Simulation summary

- rutile MgF2 in P42/mnm, +2% biaxial strain in the (001) plane: GGA-PBE (remark: without LO-TO splitting) top zone-centre optical mode 469 cm-1; vs observed: unstrained MgF2 (P42/mnm): highest zone-centre phonon 515 cm⁻¹ (polarized Raman scattering at room temperature)